According to mBEEF, the (010) facet of Fr₂Zn₂Te₃ (C2/m) (6.7-Å-thick slab) (remark: doubtful: the cell's symmetry or starting geometry may have kept it from a lower structure) has a computed bandgap energy of 1.85 eV.
At the HSE06 level, NbGaF₆ (P1̄) shows a computed bandgap energy of 3.93 eV.
According to HSE06, rock-salt YN (Fm3̄m) has a computed bandgap energy of 1.09 eV. When it is measured, the band gap is 1.5 eV.
At the r2SCAN level, the (100) facet of MgPdAu₆ (I4/mmm) (4.0-Å-thick slab) shows a computed bandgap energy of 0.00 eV.
At the ωB97X level, stannite Ag₂ZnSnS₄ shows a computed bandgap energy of 6.02 eV.
At the HSE06 level, the (101̄0) facet of CoPt (P3̄m1) (6.9-Å-thick slab) shows a computed bandgap energy of 0.00 eV. In experiments on bulk CoPt (phase not stated), the band gap is 0 eV (metallic, no gap).
According to HSE06, BaBi₂B₂O₇ (R32) has a computed bandgap energy of 3.73 eV.
According to HSE06, the (100) facet of InGa₃Al₂P₆ (C2) (11.7-Å-thick slab) has a computed bandgap energy of 1.84 eV.
According to HSE06, a (001) film of Pt5Ni4 (about 8 Å thick ({210} on the underlying cubic axes), with Au for the outermost Ni) has a computed bandgap energy of 0.00 eV.
At the r2SCAN level, the (110) facet of L21 GdAu₂In (4.9-Å-thick slab) shows a computed bandgap energy of 0.00 eV.
According to HISS, a (100) slab of Ba₂SrS₃ (~11 Å slab cut parallel to {110} of the cubic parent structure, with Pb occupying the outermost Ba sites) has a computed bandgap energy of 1.81 eV.
At the HSE06 level, the (001) facet of Ti₅NbRu₆ (Immm) (6.5-Å-thick slab) shows a computed bandgap energy of 0.00 eV.
According to HSE06, the (100) facet of CeRu₂P₂ (I4/mmm) (8.0-Å-thick slab) has a computed bandgap energy of 0.00 eV.
According to OFR2, Sc₂Ag₂Al (Cmmm) has a computed bandgap energy of 0.00 eV.
At the HSE06 level, the (010) surface of LaAu3As2 (P-1) (14.1 Å film) shows a computed bandgap energy of 0.00 eV.
According to r2SCAN+D3(BJ), the (112̄0) facet of Ti₂NAs (R3m) (6.3-Å-thick slab) has a computed bandgap energy of 0.00 eV.
According to r2SCAN, Hf₂RuSi₂ (C2/m) has a computed bandgap energy of 0.00 eV.
At the HISS level, CsCl-type TmAu (Pm-3m) shows a computed bandgap energy of 0.00 eV.
At the HSE06 level, Ba₂Mg₂As₂O (I4/mmm) shows a computed bandgap energy of 0.93 eV.
At the HSE06 level, the (112̄0) facet of HfZrCTe (P3̄m1) (8.7-Å-thick slab) shows a computed bandgap energy of 0.00 eV.
According to PBEsol, the (101) surface of PdIn4 (P4/nbm) (6.4 Å film) has a computed bandgap energy of 0.00 eV.
According to HSE06, EuCl₂ (Pnma) has a computed bandgap energy of 3.27 eV.
According to HSE12, the (110) facet of Mg₄Ga₂N (I4₁/amd) (7.5-Å-thick slab) has a computed bandgap energy of 0.00 eV.
According to HSE12, the (110) surface of Sc8AgGa2 (C2/m) (8.9 Å film) has a computed bandgap energy of 0.00 eV.
According to r2SCAN, a (110) film of Ti2TaBi (about 12 Å thick, with As for the outermost Bi) has a computed bandgap energy of 0.00 eV.
At the LDA level, KGeF₃ (P2₁/m) shows a computed bandgap energy of 4.00 eV.
According to HSE12s, the (110) facet of MgZrPtAg (F4̄3m) (4.6-Å-thick slab) has a computed bandgap energy of 0.00 eV.
According to r2SCAN+SOC, the (100) facet of Sc₂Ti₂Ge₂N (I4/mmm) (10.0-Å-thick slab) has a computed bandgap energy of 0.00 eV.
According to HSE06, the (010) surface of Ti2CoNiSi2 (Pmc21) (6.9 Å film) has a computed bandgap energy of 0.00 eV.
According to MS-PBEl, the (100) facet of LaSnO (P4/nmm) (10.1-Å-thick slab) has a computed bandgap energy of 0.00 eV.
At the r2SCAN level, SrCrF₆ (R3̄m) (remark: doubtful: the run may have ended in a false, metastable or unconverged electronic or spin state) shows a computed bandgap energy of 0.00 eV.
At the MS-B86bl level, LiAlSe₂ (P4̄m2) shows a computed bandgap energy of 2.88 eV. In experiments on LiAlSe2 (Pna21), the band gap is 3.6 eV (powder, optical band gap).